According to GGA-PBEsol, MgTlBiCl₆ in P312 ((112̄0) biaxial strain, ε∥ = +2.4%, ε⊥ = 0) has a lowest ω_opt(Γ) (< 0 if imaginary) of 29.94 cm⁻¹, an average electronic part of the relative permittivity of 3.434 and an isotropically averaged refractive index n(λ → ∞) of 1.853. According to GGA-PBEsol, Rb2AgCuTe2 in P-6m2 has an average electron effective mass of 0.07 m₀. According to GGA-PBEsol, In₃BN₂P₂ in P4̄m2 has an E_form of 0.02 eV atom⁻¹. At the r²SCAN+SOC level, awaruite (Ni₃Fe) (-1.2% (001) biaxial strain) shows a N(E) within ~0.2 eV of EF of 0.578 states/eV per atom, a largest on-site spin moment of 3.161 μ_B and a highest atom-resolved orbital moment mL in absolute value of 0.047 μ_B. Experiment gives unstrained Ni3Fe (Pm-3m) an ordered moment of 2.97 μB (for Fe, neutron diffraction). According to GGA-PBEsol, AlHf4N4 in I4/m has a N(E) within ~0.2 eV of EF of 0.418 states/eV per atom, a Voigt–Reuss–Hill shear modulus of 96.44 GPa, a VRH Young's modulus of 251.3 GPa, an elastic stiffness coefficient c11 of 295.6 GPa, an elastic stiffness coefficient c12 of 213.0 GPa and an elastic stiffness coefficient c13 of 93.44 GPa. At the PET-OMAD-S (machine-learned potential) level, AlSc₂Ga₂N₅ in R3̄m shows a volume of 9.9 A^3/atom. At the r²SCAN level, BaCaIn₂Al₂Te₈ in P422 ((001) biaxial strain, ε∥ = -3%, ε⊥ = 0) shows an average nearest-neighbor distance of 2.779 angstrom, a minimum first-shell coordination distance d_min of In of 2.796 angstrom and a longest In bond length in the first coordination shell of 2.796 angstrom. According to HSE06+BSE, GaAl3N4 in P3m1 has a n at 589 nm including e–h interaction of 2.229. At the GGA-PBEsol level, BaSrSeSO₈ in P3m1 ((101̄0) biaxial strain, ε∥ = +1%, ε⊥ = 0) (remark: without LO-TO splitting) shows an ω_max(Γ) of 1136 cm⁻¹. At the vdW-DF-cx level, iodine monofluoride (IF) in P2₁/c shows a theoretical minimum direct band gap of 1.315 eV. At the HSE level, WPtCd in P4/nmm shows an E_form of -0.18 eV atom⁻¹. According to HSE, Cu3Au-type Pt₃Sn (-0.5% (111) biaxial strain) (remark: without LO-TO splitting) has an ω_max(Γ) of 179 cm⁻¹. At the GGA-PBEsol level, YTl₂InCl₆ in R3 shows an E_form of -1.50 eV atom⁻¹. According to rVV10, NaAcSbH in P6̄m2 (ε = +2% along [0001], all other strain components zero) has a lowest ω_opt(Γ) (< 0 if imaginary) of 57.21 cm⁻¹. According to SOGGA, AgMg₂GaO₄ in I4̄2m (strained +3.38% in shear between [001] and [100]) has an E_strain of 2.146 meV atom⁻¹ and a shear stress τ of 1.666 GPa. At the r²SCAN level, IrNi5 in Cmmm (-1.5% biaxial strain in the (010) plane) shows a longest Ni bond length in the first coordination shell of 2.554 angstrom and a strain component in the direction normal to (010) of 1.754 %.